{"formula": "orthorhombic Zr4Pd4LiAg3", "sg": "Imm2", "xc": "PET-OMat-S (machine-learned potential)", "B_0 [GPa]": 111}
{"formula": "tetragonal LiPbP", "sg": "P4/nmm", "xc": "PET-OMAD-S+D3(BJ) (machine-learned potential)", "B_0 [GPa]": 55}
{"formula": "orthorhombic Ba2PbSrO4", "sg": "Cmmm", "xc": "optB88-vdW", "B_0 [GPa]": 85}
{"formula": "rhombohedral Ca2CuO2Cl", "sg": "R-3m", "xc": "PET-OMAD-S+D3(BJ) (machine-learned potential)", "B_0 [GPa]": 70}
{"formula": "A15 Mo3Al", "xc": "r2SCAN", "B_0 [GPa]": 238}
{"formula": "MgCd3Se4", "sg": "P-43m", "xc": "r2SCAN", "B_0 [GPa]": 52}
{"formula": "2H delafossite copper gallium oxide", "xc": "r2SCAN", "B_0 [GPa]": 176, "experiment": "CuGaO2 (delafossite, R-3m): bulk modulus = 202 GPa (powder)"}
{"formula": "tetragonal PdNiSn4", "sg": "P4/mmm", "xc": "PET-OMat-S (machine-learned potential)", "B_0 [GPa]": 74}
{"formula": "orthorhombic Ba3CaS4", "sg": "Cmmm", "xc": "PBEsol", "B_0 [GPa]": 49}
{"formula": "L12 NbZn3", "xc": "PET-OMAD-S (machine-learned potential)", "B_0 [GPa]": 134}
{"formula": "rhombohedral Sc4In2GaN7", "sg": "R3m", "xc": "PBEsol", "B_0 [GPa]": 204}
{"formula": "monoclinic InGa3As3Sb", "sg": "Pm", "xc": "HSE06", "B_0 [GPa]": 61}
{"formula": "tetragonal InAl4P3As2", "sg": "I-4m2", "xc": "PBEsol", "B_0 [GPa]": 77}
{"formula": "rhombohedral SiGe9", "sg": "R3m", "xc": "MACE-MPA-0 (machine-learned potential)", "B_0 [GPa]": 75}
{"formula": "Pt2Co3", "sg": "R-3m", "xc": "r2SCAN", "B_0 [GPa]": 234}
{"formula": "Zr3IrRhNiAl3", "sg": "P-6", "xc": "PET-OMat-S (machine-learned potential)", "B_0 [GPa]": 143}
{"formula": "hexagonal Nb4InSiC2", "sg": "P-6m2", "xc": "PBEsol", "B_0 [GPa]": 192}
{"formula": "orthorhombic Ni5Sn", "sg": "Cmmm", "xc": "PBEsol", "B_0 [GPa]": 202}
{"formula": "Sc4NiIr3", "sg": "I4/mmm", "xc": "PBEsol", "B_0 [GPa]": 165}
{"formula": "Ta2W4Ru", "sg": "R-3m", "xc": "PBEsol", "B_0 [GPa]": 291}
{"formula": "cubic HfMnIrRh", "sg": "F-43m", "xc": "PBEsol", "B_0 [GPa]": 210}
{"formula": "orthorhombic Ru3PdAl4", "sg": "Pmmm", "xc": "PET-MAD-S 1.6 (machine-learned potential)", "B_0 [GPa]": 194}
{"formula": "trigonal Hg6S3Se2Te", "sg": "P3m1", "xc": "PBEsol", "B_0 [GPa]": 52}
{"formula": "monoclinic Ag2TlInI4", "sg": "P2/m", "xc": "MACE-MPA-0 (machine-learned potential)", "B_0 [GPa]": 24}
{"formula": "rhombohedral ZnAlBiS", "sg": "R3m", "xc": "PET-OMAD-S (machine-learned potential)", "B_0 [GPa]": 49}
{"formula": "rhombohedral Al6TeO12", "sg": "R-3", "xc": "HSEsol", "B_0 [GPa]": 246}
{"formula": "tetragonal SrPt3Ga4", "sg": "P4/mmm", "xc": "PBEsol", "B_0 [GPa]": 112}
{"formula": "triclinic ZnCdGe2P3As", "sg": "P1", "xc": "MACE-MPA-0 (machine-learned potential)", "B_0 [GPa]": 68}
{"formula": "tetragonal GeTe3", "sg": "P4/mmm", "xc": "HSE06", "B_0 [GPa]": 55}
{"formula": "orthorhombic La2CuSi", "sg": "Amm2", "xc": "PBEsol", "B_0 [GPa]": 54}
{"formula": "orthorhombic Ga4AlSb3As2", "sg": "Imm2", "xc": "PBEsol", "B_0 [GPa]": 57}
{"formula": "monoclinic Y4Sc2C3", "sg": "C2/m", "xc": "PBEsol", "B_0 [GPa]": 65}